First-principles data

At the PET-MAD-S 1.6+D3(BJ) (machine-learned potential) level, Ba4Te3O (space group Pm-3m) shows an atomic volume of 38.9 Å³ per atom.
According to BLYP, tetragonal Pt2Si (-2.4% isotropic strain within the (100) plane) has an atomic volume of 16.5 Å³ per atom. Experimentally, unstrained Pt2Si (I4/mmm) has a volume of 15.49 Å³/atom (diffraction).
According to vdW-DF-cx, Ta2ZrVN4 (space group P4mm) (remark: not the ground state; doubtful) has a calculated Eg of 0.00 eV.
At the HISS level, Si6GeCSn4 (space group C2) (+2.4% biaxial strain in the (001) plane, other dimensions held) shows a strain-induced change in total energy of 15.36 meV/atom and a ⟨σ∥⟩ (tension positive) of 4.391 GPa.
According to rMS-RPBEl, Sr2CuO3 (space group Immm) (+2% isotropic strain within the (010) plane) has an atomic volume of 15.6 Å³ per atom. In experiments on unstrained Sr2CuO3 (Immm), the volume is 14.54 Å³/atom (diffraction).
According to DFT (r2SCAN), Li5Cu3 (space group P4/mmm) has a basal-plane resistivity due to electron-phonon scattering at 300 K of 7.614 uOhm cm, a c-axis electron-phonon resistivity at 300 K of 17.76 uOhm cm, an e-ph coupling constant of 0.445 and a mean free path of electrons at 300 K of 9.729 nm.
At the DFT (r2SCAN) level, hcp Ag ((11-20) biaxial strain, ε∥ = +2%, ε⊥ = 0) shows a wavenumber of the lowest-lying optical phonon at the Brillouin zone centre (negative if imaginary) of 54.94 cm⁻¹.
At the PBEsol+D3(BJ) level, MgZnSeTe (space group Cc) (remark: doubtful: it includes the strain energy of another functional's geometry) shows a heat of formation of -0.63 eV atom⁻¹.
At the DFT (r2SCAN) level, Fr5HBr4 (space group I4/m) (remark: without LO-TO splitting) shows a maximum zone-center phonon frequency (no LO-TO splitting) of 412 cm⁻¹.
According to r2SCAN+SOC, AgIn (space group Amm2) (remark: doubtful: it includes the strain energy of another functional's geometry) has a heat of formation of 0.00 eV atom⁻¹.
According to rev-vdW-DF2, TiMoSi4 (space group C2/m) has an electronic density of states near the Fermi level (within about 0.2 eV) of 0.333 states/eV per atom.
At the PET-MAD-S 1.6 (machine-learned potential) level, Ag8SF6 (space group R-3) (+0.5% isotropic strain within the (10-10) plane) shows a wavenumber of the lowest-lying optical phonon at the Brillouin zone centre (negative if imaginary) of 14.24 cm⁻¹.
At the DFT (r2SCAN) level, GaAl3P3Sb (space group Cm) (-3% uniaxial deformation along [010]) shows a wavenumber of the lowest-lying optical phonon at the Brillouin zone centre (negative if imaginary) of 63.61 cm⁻¹.
At the optB88-vdW level, Li2ZnGeS2Se2 (space group C2) shows a CBM effective mass of 0.22 m_0.
According to DFT (PBEsol), ZnCN2 (space group I-42d) (-0.5% uniaxial deformation along [110]) has a wavenumber of the lowest-lying optical phonon at the Brillouin zone centre (negative if imaginary) of 55.96 cm⁻¹, an average electronic part of the relative permittivity of 3.711 and a direction-averaged n(0) of 1.926.
According to r2SCAN+D3(BJ)-ATM, Ba3Al2MoO9 (space group P-3m1) has an atomic volume of 12.3 Å³ per atom.
At the DFT (r2SCAN) level, CdHgZn2S4 (space group I-4) shows a direction-averaged hole mass mh (harmonic mean) of 0.391 m_0.
According to DFT (r2SCAN), Ti2CAs (space group R3m) has an electronic density of states near the Fermi level (within about 0.2 eV) of 0.628 states/eV per atom, a mean carrier speed at the Fermi energy of 3.750 10⁵ m/s, a direction-averaged Drude plasma frequency of 4.561 eV, a ħω_p,ab of 4.333 eV, a ρ0λ averaged over transport directions of 9.992 10⁻¹⁶ Ω m² and a product of resistivity and electron mean free path in the ab plane of 11.24 10⁻¹⁶ Ω m².
At the hybrid DFT (HSE06) level, Sn2HfSiO8 (space group Cmm2) shows a calculated minimum direct band gap of 3.886 eV.
At the PBEsol+DMFT level, Ti2RhPdGa2 (space group P-6m2) shows a max. long-lived d moment (PM state) of 0.152 μB, a max. instantaneous d moment of 1.615 μB and a quasiparticle mass renormalisation of 1.179.
At the DFT (PBEsol) level, SrZnOTe (space group P63mc) (remark: doubtful: two programs disagree under PBEsol) shows an extraordinary minus ordinary refractive index of -0.361.
According to N12, Sn2PbO6 (space group Cm) has a heat of formation of -1.36 eV atom⁻¹.
At the r2SCAN+SOC level, MgTaCo2 (space group P4/mmm) (-0.8% isotropic strain within the (001) plane) shows a calculated Eg of 0.00 eV.
At the SCAN0 level, t-LaVO4 (+3% uniaxial deformation along [001]) shows a calculated Eg of 5.44 eV. In experiments on unstrained LaVO4 (monoclinic monazite, P21/c), the band gap is 3.5 eV (powder).
At the rVV10 level, GeSe (space group R-3m) shows a wavenumber of the lowest-lying optical phonon at the Brillouin zone centre (negative if imaginary) of 53.51 cm⁻¹.
At the DFT (PBEsol) level, Zr2Fe2Al (space group Immm) shows a wavenumber of the lowest-lying optical phonon at the Brillouin zone centre (negative if imaginary) of 138.0 cm⁻¹.
According to evGW@r2SCAN, Pb3SnS4 (space group R-3m) (external pressure of 2 GPa) has a calculated minimum direct band gap of 0.335 eV.
At the DFT (PBEsol) level, BaCaZnTe3 (space group Cmcm) shows a low-frequency dielectric constant of 14.7.
According to PET-OMat-S (machine-learned potential), Cu6Zn2N (space group Fm-3m) has a modulus of rigidity (Hill average) of 29.85 GPa, a Hill-averaged Young's modulus of 83.00 GPa, a C11 of 158.4 GPa, a C12 of 110.4 GPa, a C44 of 34.51 GPa and a ν (Hill average) of 0.391.
According to DFT-LDA, Ta2Fe2MoNi (space group C2/m) (remark: doubtful: it includes the strain energy of another functional's geometry) has a formation energy referenced to the R-3m phases of Ta2Fe3Ni and Ta2Mo3Ni of 3.482 meV/atom.
At the HISS level, Cd2ZnSeTe2 (space group I-4m2) shows a calculated minimum direct band gap of 1.854 eV and a direction-averaged hole mass mh (harmonic mean) of 0.266 m_0.
At the DFT (PBEsol) level, Ba6NaCd2In3 (space group Immm) shows an atomic volume of 36.9 Å³ per atom.